DFT results

Within PBE, Zr₂RhGa (Pmmm, #47) is found to have a mean density of states in a window of roughly ±0.2 eV centred on E_F of 0.885 states/eV per atom and a ⟨v_F⟩ of 3.661 10⁵ m/s.

Within rev-vdW-DF2, ordered SnSe₀.₅Te₁.₅ (P3m1, #156) (with the lattice vectors of Mo₂SeTe₃) is found to have a mean density of states in a window of roughly ±0.2 eV centred on E_F of 0.672 states/eV per atom.

Ga5PAs4 (I-4m2) was studied in GFN1-xTB (tight binding), where its atomic volume equals 23.7 Å³/atom.

ordered Na₀.₅Li₀.₅NbO₃ (R3, #146) (uniaxial [0001] strain of +3%, laterally clamped) was studied in LDA (remark: doubtful: the result may have an error that comes from the set-up or the analysis), where its CBM effective mass equals 1.48 m_0.

ZrPtGe (F-43m, #216) was studied in PBEsol, where its E_f equals -1.04 eV per atom.

Within GFN1-xTB (tight binding), Ga3AlAs4 (Amm2) is found to have an atomic volume of 23.4 Å³/atom.

Hf₂SiN₄ (I-42d, #122) was studied in PET-OMAD-S+D3(BJ) (machine-learned potential), where its E_f equals -1.59 eV per atom.

Within r²SCAN, CsSnClIBr (P4/mmm, #123) (uniaxial [100] strain of +2.4%, laterally clamped) is found to have a CBM effective mass of 0.12 m_0.

Within SCAN, a sheet of Mo2S3Se (+1% biaxial strain in its plane) is found to have a CBM effective mass of 0.41 m_0.

Within CHGNet 0.3.0 (machine-learned potential), Pb₃Sn₃WO₁₂ (R3, #146) is found to have a polycrystalline shear modulus in the Voigt-Reuss-Hill approximation of 39.41 GPa, an E_Hill of 103.6 GPa, a C11 of 148.5 GPa, a C12 of 59.61 GPa, a C13 of 71.44 GPa and a C33 of 135.7 GPa.

Within PET-OMAD-S (machine-learned potential), ordered PbTe₀.₅Se₀.₂₅S₀.₂₅ (Cm, #8) is found to have a lowest Γ-point phonon frequency excluding acoustic modes (imaginary reported as negative) of 13.52 cm-1.

Within LDA (VWN), Li₄SrSe₂I₂ (P4/mmm, #123) is found to have an orientationally averaged effective hole mass (harmonic average) of 0.648 m_0.

Within HSE06@PBE, MgZn2O3 (P3m1) (at 2 GPa) is found to have a computed smallest valence-to-conduction band gap at the same k-point of 2.996 eV. In the lab, MgZn2O3 (alloy, P63mc) shows a band gap of 3.99 eV (film, optical transmission).

Ta6NiZn (Pm-3) was studied in PET-OMat-S (machine-learned potential), where its atomic volume equals 16.9 Å³/atom.

ordered InP₀.₄As₀.₆ (Imm2, #44) was studied in r²SCAN, where its CBM effective mass equals 0.03 m_0.

Ge₂Y₂Te₅ (P-3m1, #164) was studied in LDA, where its CBM effective mass equals 0.17 m_0.

TiTaGe₂Si₂ (F222, #22) was studied in LDA, where its E_f equals -0.49 eV per atom.

Within PBEsol, MnV2O6 (C2/m) (on the lattice of CoV2O6) is found to have a ⟨d_NN⟩ of 1.734 angstrom and an average Mn-site bond length (6 nearest neighbors) of 2.036 angstrom.

W₂O₃S₃ (Cmm2, #35) was studied in rev-vdW-DF2 (remark: doubtful), where its mean density of states in a window of roughly ±0.2 eV centred on E_F equals 0.044 states/eV per atom.

Within optB86b-vdW, SrNbSbS₆ (P312, #149) (uniaxial strain ε = +3% along [0001]) is found to have an atomic volume of 25.8 Å³/atom.

Within PBEsol, B2 RuSi (+1% equibiaxial strain in (001)) is found to have an atomic volume of 12.6 Å³/atom.

Within PBEsol, Mg₅ZnS₆ (P4/mmm, #123) is found to have an atomic volume of 17.1 Å³/atom.

Within PBE, ordered Mg₀.₂Zn₀.₈Se₀.₂Te₀.₈ (Imm2, #44) (uniaxial [001] strain of +2.4%, laterally clamped) is found to have a CBM effective mass of 0.09 m_0.

Within PBE+rVV10L, Cu₆PtGa (P4/mmm, #123) is found to have a mean density of states in a window of roughly ±0.2 eV centred on E_F of 0.358 states/eV per atom.